## YSc2AlN4 (space group C2/m)
LDA results
volume: 11.1 Å³/atom

## ordered Zr0.5Ti0.5Si (space group Pmn21)
PET-OMat-S (machine-learned potential) results
volume: 16.4 Å³/atom

## In2GaSe2S (space group Cm)
PET-OMat-S+D3(BJ) (machine-learned potential) results
volume: 26.8 Å³/atom

## HfGe2SiO8 (space group Pm)
r2SCAN results
volume: 9.7 Å³/atom

## ordered ZnSe0.25S0.75 (space group P-43m)
Stillinger-Weber (force field) results
volume: 20.8 Å³/atom

## ordered BiAl0.5Ga0.5O3 (space group R3)
PBEsol results
volume: 11.5 Å³/atom

## ordered TlGaSe0.5S1.5 (space group Pma2)
PBEsol results
volume: 23.5 Å³/atom

## Sn2Ge5Si (space group Pm)
PET-OMAD-S (machine-learned potential) results
volume: 25.1 Å³/atom

## rock-salt SnTe
MS2 results
volume: 30.9 Å³/atom
experimental value: volume = 31.11 Å³/atom (diffraction)

## hexagonal Pd2Ge (space group P-62m)
PET-OMat-S (machine-learned potential) results
volume: 15.4 Å³/atom

## L10 FeNi (space group P4/mmm)
r2SCAN results
volume: 11.2 Å³/atom
experimental value: volume = 11.49 Å³/atom (diffraction)

## ordered In0.5Al0.5As0.25P0.25Sb0.5 (space group Pm)
revPBE+D3(BJ) results
volume: 27.7 Å³/atom

## NiAs-type CrTe
PBE results
volume: 23.2 Å³/atom
experimental value: volume = 21.31 Å³/atom (diffraction)

## ordered Li4Sr0.5Ca0.5B2O6 (space group P2/m)
MACE-MPA-0+D3(BJ) (machine-learned potential) results
volume: 10.3 Å³/atom

## Si4Ge3C (space group P-43m)
LDA results
volume: 17.5 Å³/atom

## cubic antiperovskite Ba3NAs
vdW-DF-cx results
volume: 30.8 Å³/atom